First-principles data

Crystal; Symmetry; Case; measured; Functional; Remark; Result
HfZr6C2N5; Imm2; O substituting for C (next to 2 Hf and 4 Zr), 1 in 4; -; DFT-PBEsol; -; near-Fermi-level density of states (DOS, window half-width ≈ 0.4 eV) 0.288 states/eV per atom
full-Heusler Co2FeAl; -; Ti replacing Al (TiAl), 1/8 substitution; -; DFT-r2SCAN; doubtful; "near-Fermi-level density of states (DOS, window half-width ≈ 0.4 eV) 0.288 states/eV per atom; spin polarization around the Fermi energy 27.84 %; net spin magnetisation per cell 41 Bohr magnetons; largest local spin magnetic moment μ_spin 3.015 Bohr magnetons"
CaCu2Sb2O4Se2; I4/mmm; neutral interstitial Se (Se_i), 44-atom supercell; -; HISS; -; near-Fermi-level density of states (DOS, window half-width ≈ 0.4 eV) 0.199 states/eV per atom
rocksalt UAs; -; Y replacing U (YU), 1/16 substitution; -; DFT-r2SCAN; -; "near-Fermi-level density of states (DOS, window half-width ≈ 0.4 eV) 1.195 states/eV per atom; spin polarization around the Fermi energy 77.24 %; net spin magnetisation per cell 41.81 Bohr magnetons; largest local spin magnetic moment μ_spin 2.494 Bohr magnetons"
TiCo6Al5; Cmmm; neutral Al-on-Co antisite (next to 7 Al and 1 Ti), 36-atom cell; -; DFT-PBEsol; -; "near-Fermi-level density of states (DOS, window half-width ≈ 0.4 eV) 0.557 states/eV per atom; spin polarization around the Fermi energy 12.27 %; net spin magnetisation per cell 3.081 Bohr magnetons; largest local spin magnetic moment μ_spin 0.321 Bohr magnetons"
V4MoCr3; Pmmm; Fe replacing Cr (Fe_Cr) (14-fold site), 1/12 substitution; -; vdW-DF2; -; near-Fermi-level density of states (DOS, window half-width ≈ 0.4 eV) 0.888 states/eV per atom
C54 TiSi2; -; Mg replacing Si (MgSi), 1/24 substitution; -; DFT-HSE06; -; near-Fermi-level density of states (DOS, window half-width ≈ 0.4 eV) 0.317 states/eV per atom
TiRhPdCu; Pmmm; neutral Ti vacancy, 32-atom cell; -; SOGGA11; -; near-Fermi-level density of states (DOS, window half-width ≈ 0.4 eV) 0.471 states/eV per atom
SrMnSb2; P4/nmm; -; SrMnSb2 (orthorhombic Pnma): ordered moment = 4 μB (single crystal, for Mn, 80 K, single-crystal neutron diffraction); rVV10; not the ground state; "near-Fermi-level density of states (DOS, window half-width ≈ 0.4 eV) 0.751 states/eV per atom; largest local spin magnetic moment μ_spin 3.708 Bohr magnetons"
LaAl; Cmcm; Cd replacing Al (CdAl) (4-fold site), 12.5% Cd doping; -; DFT-r2SCAN; -; near-Fermi-level density of states (DOS, window half-width ≈ 0.4 eV) 0.613 states/eV per atom
Zn3Ga2Ge3N8; Cmm2; Bi replacing Ge (BiGe) (site 2 of 2), 1/6 substitution; -; DFT-r2SCAN; -; near-Fermi-level density of states (DOS, window half-width ≈ 0.4 eV) 0.087 states/eV per atom
RhCu2Al3; P-3m1; neutral missing Al atom (VAl) (8-fold site), 36-atom supercell; -; DFT-r2SCAN; -; near-Fermi-level density of states (DOS, window half-width ≈ 0.4 eV) 0.250 states/eV per atom